{"compound": "SrHgAs₂O₇", "space_group": "P1̄", "system": "Ag-for-Hg substitution (Ag_Hg), 1 in 4", "method": "r2SCANh", "computed gap between filled and empty levels [eV]": 1.769, "net spin moment of the cell [μB]": 1, "largest spin moment on one atom [μB]": 0.526}
{"compound": "PdNi₅ (101̄0)", "space_group": "P3̄m1", "system": "6.6 Å film", "method": "vdW-DF2", "net magnetic moment [μB/atom]": 0.64}
{"compound": "Sc₆In₂O", "space_group": "Fm3̄m", "method": "WC", "computed band gap [eV]": 0.00}
{"compound": "Pd₄Se₂Te₃S₃", "space_group": "P1", "method": "rVV10", "mean distance from Te to its nearest neighbour [Å]": 2.590}
{"compound": "L10 FePt", "space_group": "P4/mmm", "method": "rSCAN", "density of states within about 0.4 eV of the Fermi level [states/eV per atom]": 0.628, "spin polarisation near the Fermi level [%]": -56.07, "largest spin moment on one atom [μB]": 3.229, "lab value": "ordered moment = 2.8 μB (for Fe, by neutron diffraction, on a bulk sample)"}
{"compound": "Sc₂Ni₆B (111)", "space_group": "Fm3̄m", "system": "13.0 Å film", "method": "DFT-r2SCAN", "work function [eV]": 4.44}
{"compound": "Al₇GaN₄P₄", "space_group": "P1", "method": "GW (G0W0@r2SCAN)", "computed band gap [eV]": 1.24}
{"compound": "TiPd₄Al₃ (112̄0)", "space_group": "R3̄m", "system": "6.5 Å film", "method": "WC", "density of states within about 0.2 eV of the Fermi level [states/eV per atom]": 0.558}